{"formula": "SrS2O7", "sg": "Pa-3", "xc": "HSE06", "calculated energy gap [eV]": 7.3}
{"formula": "AlTaO4", "sg": "C2/m", "xc": "r2SCAN+rVV10", "E_form [eV per atom]": -3.2}
{"formula": "Cu2InAlO4", "sg": "P2/c", "xc": "HSE06", "calculated energy gap [eV]": 2.4}
{"formula": "Fe2Ni13O16", "sg": "C2/m", "case": "(241) face", "xc": "r²SCAN", "VBM depth below vacuum [eV]": 4.7}
{"formula": "ruthenium(II) bromide", "sg": "P-3m1", "xc": "the study of doping limits (r2SCAN+rVV10, against HSE06's band edges)", "E_F − E_V at the p-type doping limit [eV]": -1.20, "n-type Fermi-level limit below E_C [eV]": 2.60}
{"formula": "MoHg3K4S8", "sg": "P2", "xc": "r2SCAN+rVV10", "volume [A^3/atom]": 27}
{"formula": "Mg15Te4Se11", "sg": "P2_1", "xc": "r²SCAN", "ΔE for the lowest-energy site swap of two unlike atoms [eV]": 3.04}
{"formula": "Au2Cu10La5Ba2Rb", "sg": "R-3m", "xc": "r²SCAN", "ρ_calc [g/cm³]": 6.42, "E_coh [eV per atom]": 3.78, "density of states at the Fermi energy [per eV per atom]": 0.698}
{"formula": "BeCuGePN4", "sg": "I-4", "case": "(213) face", "xc": "r²SCAN", "remark": "may be polar", "surface energy γ [J/m2]": 2.0}
{"formula": "Al2Ru2Si", "sg": "I4/mmm", "case": "(105) face", "xc": "r²SCAN", "surface energy γ [J/m2]": 1.8}
{"formula": "Co4Mn3V", "sg": "Im-3m", "xc": "r²SCAN", "ρ_calc [g/cm³]": 7.88, "energy relative to the most stable decomposition products [meV per atom]": -10, "E_coh [eV per atom]": 4.35, "density of states at the Fermi energy [per eV per atom]": 0.30}
{"formula": "Sn3Ge3N8", "sg": "R-3m", "xc": "r²SCAN", "electronic contribution to the dielectric constant from r2SCAN": 6.90}
{"formula": "SnHf3O8", "sg": "P2/c", "xc": "r²SCAN", "ε_s": 19, "expt.": "SnHf3O8 (alloy, Pbcn): static permittivity 13 (dielectric measurement)"}
{"formula": "Zn7CdRh8Sb8", "sg": "R-3m", "xc": "r2SCAN+rVV10", "total magnetic moment per atom [μB/atom]": 0.0}
{"formula": "Ti2NbAl", "sg": "I4/mmm", "case": "(100) surface", "xc": "r²SCAN", "workfunction [eV]": 4.3}
{"formula": "LaAcN2", "sg": "Pc", "case": "no spin", "xc": "r2SCAN+rVV10", "E_form [eV per atom]": -1.5}